Calculated properties

r2SCAN gives cubic PtAsP (P2₁3) a volume of 17 Å³ per atom.

r2SCAN+rVV10 predicts that trigonal silver hexafluorosilicate (Ag₂SiF₆) (P3̄m1) has a volume of 12 Å³ per atom.

r2SCAN+U predicts that tetragonal Cu₃₂Hg₁₅BeO₆₄ (I4̄) has a volume of 11 Å³ per atom.

r2SCAN gives Ba6ThO8 (Fm-3m) a volume of 22 Å³ per atom.

r2SCAN+rVV10 predicts that monoclinic ordered BeTe₀.₆Se₀.₄ (C2) has a volume of 20 Å³ per atom.

r2SCAN+rVV10 gives tetragonal PmCd₂Sn (P4/mmm) a volume of 24 Å³ per atom.

r2SCAN+rVV10 gives orthorhombic ErAsTe (Pnma) a volume of 24 Å³ per atom. As measured, it has a volume of 24.27 Å³/atom (153 K, diffraction).

r2SCAN predicts that hexagonal YPt₃Al₂ (P6₃/mmc) has a volume of 17 Å³ per atom.

r2SCANh predicts that Bi16Mg7PdO48 (Fmmm) has a volume of 13 Å³ per atom.

r2SCAN gives Bi2Ru2O7 (Fd-3m) a volume of 13 Å³ per atom.

r2SCAN+rVV10 gives orthorhombic La₂Ga₂Si (Cmcm) a volume of 24 Å³ per atom.

vdW-DF3-opt2 predicts that rhombohedral HgGa₂S₂ (R3̄m) has a volume of 24 Å³ per atom.

r2SCAN gives trigonal gadolinium dioxymonocyanamide (Gd₂O₂(CN₂)) (P3̄m1) a volume of 15 Å³ per atom.

r2SCAN+rVV10 predicts that HgInAsTe (R3m) has a volume of 31 Å³ per atom.

HSE06+D3 predicts that AlSe (R-3m) has a volume of 24 Å³ per atom.

r2SCAN+rVV10 gives trigonal AlGeSe₃ (P3̄1m) a volume of 24 Å³ per atom.